Simulation summary

Task: estimate the DFT-PBE result for NaLaTi₂O₆ (space group No. 121) (+2.4% biaxial strain parallel to (100)).
Answer: volume 12.1 Å³/atom

Task: estimate the SevenNet-0 (machine-learned potential) result for MnCuCoNi₅ (space group No. 47).
Answer: volume 11.1 Å³/atom

Q: What does PET-OMat-S+D3(BJ) (machine-learned potential) give for BaSrZr2O6 (space group P4/mmm) (+3.6% biaxial strain in the (001) plane)?
A: The volume is 15.4 Å³/atom.

Task: estimate the WC result for CoNiAu₂Sn₄ (space group No. 12).
Answer: volume 19.4 Å³/atom

Q: What does DFT-PBEsol give for CrSi₄NbN₆ (space group No. 164)?
A: The volume is 9.0 Å³/atom.

Task: estimate the r²SCAN+D3(BJ) result for WMoS₂Se₂ (space group No. 8) (-0.75% biaxial strain parallel to (100)).
Answer: volume 19.0 Å³/atom

Q: What does DFT-PBEsol give for PdNiGeSi (space group No. 6) (-2% [100] uniaxial strain)?
A: The volume is 13.8 Å³/atom.

Q: What does PET-MAD-S 1.6 (machine-learned potential) give for TaNbN₂ (space group No. 25) (ordered Pmm2 structure with 33% unlike-atom pairs)?
A: The volume is 10.8 Å³/atom.

Experimentally, H4MgO2Cl2 (C2/m) has a volume of 12.65 Å³/atom (298 K, diffraction).
Q: What does DFT-PBE give for H₄MgO₂Cl₂ (space group No. 12)?
A: The volume is 13.8 Å³/atom.

Q: What does DFT-PBE give for SrCu2O2 (space group I41/amd) (-2% biaxial strain in the (110) plane)?
A: The volume is 15.0 Å³/atom.

Q: What does DFT-PBE give for W₃MoGe₃Si₅ (space group No. 8) (-0.8% [001] uniaxial strain)?
A: The volume is 14.2 Å³/atom.

Task: estimate the MACE-MPA-0 (machine-learned potential) result for Ca2SbTaO6 (space group I4/m).
Answer: volume 14.0 Å³/atom

When VC (Fm-3m) is measured, the volume is 9.14 Å³/atom (diffraction).
Task: estimate the DFT (LDA) result for B1 VC.
Answer: volume 8.6 Å³/atom

Q: What does DFT-PBEsol give for CuNiSeTe (space group No. 160)?
A: The volume is 17.1 Å³/atom.

Task: estimate the DFT-PBEsol result for In2Ga2SeTe3 (space group Pmm2) (at 4.5 GPa).
Answer: volume 24.1 Å³/atom

Task: estimate the SevenNet-l3i5 (machine-learned potential) result for Mo₃Re₇ (space group No. 156) (pressurized to 10 GPa).
Answer: volume 15.0 Å³/atom